First-principles data

- Ni2AuCd (space group P4/mmm): DFT-PBEsol bulk modulus B 166 GPa
- magnetite (Fe3O4) (space group Fd-3m), +1.5% uniaxial strain along [001]: SevenNet-0 (machine-learned potential) (remark: without LO-TO splitting) ω_max(Γ) 558 cm^-1 [experiment: unstrained Fe3O4 (cubic spinel (above Verwey transition), Fd-3m): highest zone-centre phonon = 670 cm⁻¹ (single crystal, 150 K, polarized Raman scattering)]
- silicon carbide (SiC) (space group Amm2): PET-OMat-S (machine-learned potential) volume per atom 11 Å³ per atom [experiment: SiC (R3m): volume = 10.35 Å³/atom (diffraction)]
- Sr2ZrTiO6 (space group C2/m): hybrid DFT (HSE06) calculated bandgap energy 4.2 eV
- Na2ClI (space group I-42d): DFT-PBEsol formation enthalpy -1.5 eV per atom
- Be3Zn3S4Te2 (space group P3m1): DFT (r2SCAN) ρ_calc 4.261 g/cc, mean NN distance 2.253 Å, cell length a 3.819 Å, c-axis lattice parameter 18.72 Å, average nearest-neighbor distance at the 4-coordinate Be site 2.318 Å
- Rb2NaCaF6 (space group Fm-3m): PET-MAD-S 1.6 (machine-learned potential) polycrystalline longitudinal sound velocity 4.056 km/s, polycrystalline transverse sound velocity 2.075 km/s, Debye temperature Θ_D from the average sound velocity 267.6 K
- Ge2P3N (space group P21): DFT (LDA) formation enthalpy 0.1 eV per atom